Calculated properties

B$_2$BaBe$_2$F$_2$O$_6$Zn (space group P$\bar{3}$), at a pressure of 4 GPa by SevenNet-l3i5 (machine-learned potential) -> atomic volume 10.0 Å³/atom
BGeSi$_2$ (space group C2/m), lattice parameters set to Si$_2$CGe values by DFT-r2SCAN (remark: doubtful: a label or description may not fit the structure that was computed) -> mean nearest-neighbour distance 2.101 angstrom, mean distance between the boron site and the 4 closest atoms 1.976 angstrom
Ca$_2$Pt$_2$Zn (space group Immm) by DFT-PBEsol (remark: without LO-TO splitting) -> highest optical phonon frequency at Γ 222 1/cm
Co$_2$Fe$_4$Ni$_3$Pt (space group Amm2), at a pressure of 3 GPa by DFT-r2SCAN -> cell parameter a 3.473 angstrom, cell parameter along the b axis 3.665 angstrom, c 18.09 angstrom, ρ 10.27 g cm⁻³, mean nearest-neighbour distance 2.480 angstrom, minimum distance from Ni to its nearest neighbors 2.449 angstrom
Ag$_2$Al (space group Cmmm), uniaxial strain ε = -1% along [010] by DFT-r2SCAN -> mean density of states in a window of roughly ±0.2 eV centred on E$_F$ 0.246 states/eV per atom, elastic strain energy 0.560 meV/atom, σ$_{uniaxial}$ (tensile > 0) -0.910 GPa
GaLi$_2$Rh (space group F$\bar{4}$3m), +1.2% equibiaxial strain in (001) by N12 -> lowest zone-centre optic mode frequency (negative when imaginary) 192.3 1/cm
GaRu$_2$Zn (space group I4/mmm) by SCAN+rVV10 -> mean density of states in a window of roughly ±0.4 eV centred on E$_F$ 0.880 states/eV per atom
Se$_3$Ta$_2$ (space group P2$_1$/m) by MS-PBEl -> calculated band-gap energy 0.00 eV
D019 Fe$_3$Ga, UUD spin structure by DFT-r2SCAN -> mean density of states in a window of roughly ±0.2 eV centred on E$_F$ 0.915 states/eV per atom, spin polarization near the Fermi level 20.51 %, highest spin moment of any atom 2.493 μ_B [experiment: Fe3Ga (Fm-3m): ordered moment = 2.5 μB (for Fe)]
AlK$_2$O$_6$Ta (space group Fm$\bar{3}$m), uniaxial strain ε = -4.5% along [001] by DFT (LDA) -> calculated band-gap energy 0.00 eV
AlCl6Cs2Tl (space group Fm-3m, no. 225) by DFT-PBEsol -> incompressibility 23 GPa
C18H16O2 (space group P21/c) by r²SCAN+D3(BJ) -> atomic volume 8.7 Å³/atom
TlSe-type GaInSe$_2$, +3.6% equibiaxial strain in (001) by DFT-HSE06 -> calculated E$_g$ (direct) 0.532 eV, elastic strain energy 10.59 meV/atom, mean biaxial stress (tension positive) 1.672 GPa
tantalum(V) oxide (space group C2/m), at a pressure of 6 GPa by TM -> threshold energy for strong absorption (10 per micrometer) 3.339 eV, reflectance (589 nm) 18.41 %, optical constant n at 589 nm 2.503, extinction coefficient at 589 nm 0.001, optical constant n at 193 nm 1.968, extinction coefficient at 193 nm 1.227 [experiment: Ta2O5 (phase not stated) at ambient pressure: refractive index = 2.24 (single crystal, at 514.5 nm)]
Ir$_3$NiPt$_2$ (space group C2/m) by DFT-PBEsol -> lowest zone-centre optic mode frequency (negative when imaginary) 94.67 1/cm
FeSi$_2$Ta$_2$ (space group P4/mbm), at a pressure of 2 GPa by DFT-r2SCAN -> cell parameter a 5.872 angstrom, c 4.054 angstrom, ρ 11.26 g cm⁻³, mean nearest-neighbour distance 2.394 angstrom, minimum distance from Fe to its nearest neighbors 2.261 angstrom, longest Fe bond length in the first coordination shell 2.261 angstrom
Br$_{12}$Cs$_4$Pb$_3$Sn (space group I4/m) by DFT-r2SCAN -> atomic volume 40.4 Å³/atom
NiRuSc$_2$ (space group P4/mmm) by DFT-HSE06 (remark: without LO-TO splitting) -> highest optical phonon frequency at Γ 329 1/cm
Ni$_4$PtRh$_5$ (space group P3m1), uniaxial strain ε = -2.4% along [0001] by DFT-HSE06 -> calculated band-gap energy 0.00 eV
Cd4SSeTe2 (space group Cmmm) by PET-OMAD-S (machine-learned potential) -> Hill-averaged shear modulus G$_H$ 26.01 GPa, E$_{VRH}$ 68.58 GPa, polycrystalline Poisson's ratio ν (Hill average) 0.318, aggregate compressional wave velocity V$_P$ 3.733 km s⁻¹, transverse sound velocity v$_t$ of the polycrystalline aggregate 1.927 km s⁻¹, Debye temperature Θ$_D$ from the average sound velocity 222.1 K
SrRu2Ga5 (space group Immm), on the lattice of SrCo2Ga5 by HSE12s -> calculated band-gap energy 0.00 eV
C$_4$H$_5$BrClN$_3$ (space group P$\bar{1}$), at a pressure of 1.5 GPa by r²SCAN+D3(BJ) (remark: doubtful) -> hole effective mass (harmonic mean over directions) 1.388 m0
Ga$_6$InP$_7$ (space group R3) by GFN1-xTB (tight binding) -> atomic volume 22.8 Å³/atom
C$_7$Si$_5$Ta$_2$ (space group R3m) by PET-OMat-S (machine-learned potential) -> atomic volume 11.6 Å³/atom